First-principles data

| Crystal | Symmetry | System | measured | Theory | Result |
|---|---|---|---|---|---|
| CoO2 | Pnnm | - | CoO2 (Cm): volume 10.12 Å³/atom (diffraction) | PBEsol, at 300 K with vibrations | volume at 300 K with vibrations by PBEsol 8.47 Å³ per atom |
| K2Pt3SnS6 | R-3m | - | - | optB86b-vdW | density 5.76 g/cm³; energy above competing phases -10 meV/atom |
| BaCdTe2(1 1 0) | P2_1/c | - | - | r²SCAN | surface energy 0.26 J/m² |
| NaTaO3 | R3c | - | NaTaO3 (Pnma): static permittivity 113.8 (polycrystal, microwave measurement at 3.52 GHz) | r²SCAN | static dielectric constant 87.4 |
| Li2SiAs2 | Fdd2 | carriers: both | - | HSE | least vertical distance from the electrons' band to the next, near its edge, in HSE06, up to 5 eV 0.00 eV; hole mass in HSE06, in the lightest direction 0.51 mₑ; hole mass in HSE06, in the heaviest direction 0.71 mₑ; assured density-of-states mass of the holes in HSE06 0.58 mₑ; complexity factor of the holes in HSE06 0.9; assured complexity factor of the holes in HSE06 0.9 |
| Pd2Cu5Be5 | P4/nmm | wavelength: 532, thickness: 10 | - | PBEsol, from the optical spectrum | plasma energy of the free electrons 7.72 eV |
| LaMg7Al5(1 0 1) | Imm2 | - | - | r²SCAN | surface energy 0.82 J/m² |
| ScSbS3 | Pna2_1 | gap: HSE06, wavelength: 1310, height: 262 | - | r²SCAN with the gap of HSE06, with independent particles | highest principal refractive index at 1310 nm 3.10 |
| BeH2(1 0 1) | I-42d | - | - | r²SCAN | surface energy 0.30 J/m² |
| BaZn3GeN4 | Cm | - | - | r²SCAN | shear modulus 67 GPa; Young's modulus 171 GPa |
| Ge2SeS | R3m | - | Ge2SeS (alloy, Pnma): band gap 1.38 eV (polarised absorption and photoreflectance) | HSE | calculated band gap 0.43 eV |
| Cs2AgNbTe4 | P-1 | - | - | r²SCAN+rVV10 | share of the positive part of the expansion at 300 K that modes with a negative Grüneisen parameter cancel, by r2SCAN 0.00 % |
| CuBe2AlTe4(1 0 1) | I-42m | - | - | r²SCAN+rVV10 | surface energy 0.64 J/m² |
| Li2BeGeS4 | I-4 | temperature: 300, grain: 20 | - | HSE | lattice thermal conductivity along c at 300 K by the Boltzmann equation in HSE06 16.55 W/(m K) |
| Ca2PbGeTe4 | Pm | - | - | G0W0 with spin-orbit coupling | calculated band gap 1.04 eV |
| Ti5B4C3 | Cmmm | - | - | r²SCAN | bulk modulus 260 GPa |
| GeO2 | C2/m | - | - | B3LYP | net magnetic moment 0.00 μB per atom |
| hexagonal Ag2O | P-3m1 | - | Ag2O (Pn-3m): cohesive energy 2.92 eV per atom (heats of formation); Ag2O (cubic, Pn-3m): density 7.22 g/cm³ (298 K) | r²SCAN+rVV10 | density 9.21 g/cm³; energy above competing phases 77 meV/atom; cohesive energy 3.14 eV/atom; states at Fermi level 0.47 per eV per atom |
| MgBe4Te4S | P3m1 | carriers: holes | - | a model fitted to full electron-phonon transport (PBEsol, on bands fitted to HSE06's, with spin-orbit coupling) | best power factor with holes, as a mean over directions, by a model fitted to full matrix elements 9.6 μW/(cm K²) |
| Ac4SbS3 | C2/m | - | - | r²SCAN | width of the clear window above the lowest plasmon 0.00 eV; width of the hyperbolic range of photon energy 0.00 eV; chroma C* 16; lightness L* 42; redness a* 10; yellowness b* -12 |
| MnCd2 | Immm | - | - | r²SCAN | formation energy 0.09 eV per atom |
| PdPt2Te3 | P63/mmc | (21-30) surface | - | r²SCAN+rVV10 | surface energy 0.67 J/m² |
| Li3MgGeP3(1 3 -3) | Cc | - | - | r²SCAN | surface energy 0.68 J/m² |
| V2O5 | C2/m | temperature: 300 | V2O5 (Pmmn): thermal conductivity 4.4 W/(m K) (298 K) | Boltzmann equation in r²SCAN+U | mean lattice thermal conductivity at 300 K by the Boltzmann equation in r2SCAN+U 1.78 W/(m K); lattice thermal conductivity in r2SCAN+U at 300 K in the worst direction 0.88 W/(m K); ratio of the lattice thermal conductivity in r2SCAN+U at 300 K in the best direction to that in the worst 3.4; mean width of the phonons, as a share of their frequency, in r2SCAN+U at 300 K 7.0 %; share of the lattice thermal conductivity that is tunnelling between modes at 300 K by the Boltzmann equation in r2SCAN+U 37.44 % |
| GaTaO4 | Cmmm | - | - | r²SCAN | density 8.01 g/cm³; energy above competing phases 30 meV/atom; cohesive energy 6.35 eV/atom |
| Cs4Ba3Bi(CO3)4SeF3 | Pm | - | - | rev-vdW-DF2 | formation energy -2.21 eV per atom |
| inverse perovskite LiBaH3 | - | temperature: 900, bands: hse06, carriers: holes, doping: 19 | - | AMSET without the carriers' screening of phonons (r²SCAN's bands fitted to HSE06's, with spin-orbit coupling) | mobility of holes at 900 K by AMSET 21 cm²/(V s); mobility of holes at 900 K by AMSET along the second-best axis 21 cm²/(V s); share of polar phonons in the pure crystal's scattering of holes at 900 K 97 %; rate at which polar phonons scatter holes in the pure crystal at 900 K 183.1 per ps; mobility with 10¹⁹ holes per cm³ at 900 K by AMSET 18 cm²/(V s); conductivity with 10¹⁹ holes per cm³ at 900 K by AMSET 29 S/cm |
| Ba2ZnMoO6 | Fm-3m | temperature: 300 | - | r²SCAN+U | lattice thermal conductivity in its best direction at 300 K by the Boltzmann equation in r2SCAN+U 4.29 W/(m K); mean lattice thermal conductivity with one isotope of each element at 300 K by the Boltzmann equation in r2SCAN+U 4.34 W/(m K); share of the heat-carrying phonons' scattering that is by four-phonon collisions at 300 K by the Boltzmann equation in r2SCAN+U 12.4 %; free path beyond which half of the heat is carried at 300 K by the Boltzmann equation in r2SCAN+U 11.2 nm; lattice thermal conductivity along a at 300 K by the Boltzmann equation in r2SCAN+U 4.29 W/(m K); lattice thermal conductivity along b at 300 K by the Boltzmann equation in r2SCAN+U 4.29 W/(m K) |
| Y3Te4 | R-3m | start: r²SCAN | - | G₀W₀@r²SCAN | lifetime of electrons at 2 eV by G0W0 3.4 fs; inelastic mean free path of electrons at 2 eV by G0W0 1.0 nm; lifetime of holes at 2 eV by G0W0 11.1 fs; inelastic mean free path of holes at 2 eV by G0W0 2.1 nm; inelastic mean free path of electrons at 5 eV by G0W0 0.7 nm |
| LuScSe2 | P4/mmm | - | - | GGA-PBEsol | formation energy -1.65 eV per atom |
| Ag2Hg2AsI3 | Pmc21 | no spin | - | r²SCAN | volume 34.6 Å³ per atom |
| Al3B | P-3m1 | - | - | r²SCAN | volume 13.4 Å³ per atom |